{"formula": "orthorhombic SrCd6ZnAg3", "sg": "#38", "xc": "DFT-r2SCAN", "volume [Å³ per atom]": 22.0}
{"formula": "Cu2HgPbS3Se", "sg": "P1", "case": "P1 order with 50% unlike pairs", "xc": "vdW-DF2", "density of states within about 0.4 eV of the Fermi level [states/eV per atom]": 0.425}
{"formula": "orthorhombic AuCuPdSn", "sg": "#40", "xc": "vdW-DF-cx", "remark": "doubtful: it includes the strain energy of another functional's geometry", "energy of formation [eV per atom]": -0.20}
{"formula": "cubic HfFePb2O6", "sg": "#225", "xc": "DFT (LDA)", "net moment [μB per atom]": 0.20}
{"formula": "Zr2GeBiTe2", "sg": "P-4m2", "xc": "DFT (LDA)", "volume [Å³ per atom]": 22.7}
{"formula": "rhombohedral La2GaTe", "sg": "#166", "xc": "DFT-r2SCAN", "bulk modulus [GPa]": 52}
{"formula": "hexagonal Nb2Co3Pb", "sg": "#194", "xc": "DFT-PBE", "net moment [μB per atom]": 0.00}
{"formula": "C6H6B2F2O4", "sg": "P-1", "xc": "r2SCAN+D4", "remark": "doubtful", "hole mass (harmonic mean over directions) [m_e]": 3.541}
{"formula": "NaLaIn2I6", "sg": "R3", "xc": "DFT-r2SCAN", "bulk modulus [GPa]": 13}
{"formula": "tetragonal YUO4", "sg": "#123", "case": "+1.6% biaxial strain in the (001) plane", "xc": "DFT-HSE06", "largest spin moment on one atom [μB]": 0.998}
{"formula": "W10O29", "sg": "P2/m", "case": "+1.2% shear strain between [001] and [010]", "xc": "DFT-r2SCAN", "density of states within about 0.4 eV of the Fermi level [states/eV per atom]": 0.111, "shear stress [GPa]": 0.705}
{"formula": "rhombohedral NiTiO3", "sg": "#155", "xc": "rigid-ion Morse (force field)", "remark": "not the ground state", "volume [Å³ per atom]": 10.2, "measured": "NiTiO3 (R-3): volume = 10.11 Å³/atom (diffraction)"}
{"formula": "triclinic C6H5NO2", "sg": "#2", "case": "at 1 GPa", "xc": "HSE06+D3", "remark": "doubtful: two programs disagree under rVV10", "computed smallest direct gap [eV]": 4.396}
{"formula": "tetragonal NiSiP2", "sg": "#115", "xc": "GAM", "bulk modulus [GPa]": 109}
{"formula": "orthorhombic ordered ScTe0.75Se0.25", "sg": "#65", "xc": "SCAN", "computed band gap [eV]": 0.00}
{"formula": "trigonal TaSiC2", "sg": "#156", "xc": "DFT-r2SCAN", "density of states within about 0.4 eV of the Fermi level [states/eV per atom]": 0.300}
{"formula": "Na2BrI", "sg": "P4/mmm", "xc": "DFT-HSE06", "volume [Å³ per atom]": 30.6}
{"formula": "MgCu2SiS4", "sg": "Pmn21", "case": "+1.5% biaxial strain in the (100) plane, other dimensions held", "xc": "MACE-MPA-0+D3(BJ) (machine-learned potential)", "energy relative to the unstrained cell [meV/atom]": 4.254, "mean in-plane stress, positive in tension [GPa]": 2.387}
{"formula": "GeSiC", "sg": "Ima2", "case": "at 9 GPa", "xc": "DFT-PBEsol", "volume [Å³ per atom]": 12.5}
{"formula": "tetragonal SrPtCuGa2", "sg": "#129", "case": "+1.5% biaxial strain in the (001) plane, other dimensions held", "xc": "DFT-PBEsol", "computed band gap [eV]": 0.00}
{"formula": "rhombohedral Pd4CoCu3O8", "sg": "#166", "xc": "DFT-HSE06", "computed band gap [eV]": 0.00}
{"formula": "orthorhombic Pd5Al", "sg": "#59", "xc": "EAM (force field)", "remark": "without LO-TO splitting", "top optical phonon [cm⁻¹]": 280}
{"formula": "tetragonal ordered Si0.5Ge0.5", "sg": "#82", "xc": "MS2", "remark": "doubtful", "mean electron mass [electron masses]": 0.26}
{"formula": "monoclinic C2H6Zn", "sg": "#14", "case": "at 0.5 GPa", "xc": "r2SCAN+D3(BJ)", "lattice constant a [Å]": 6.760, "lattice constant b [Å]": 6.945, "lattice constant c [Å]": 7.730, "density [g/cm³]": 1.998, "mean distance to the nearest neighbour [Å]": 1.185, "shortest distance from Zn to its first shell of neighbours [Å]": 1.926}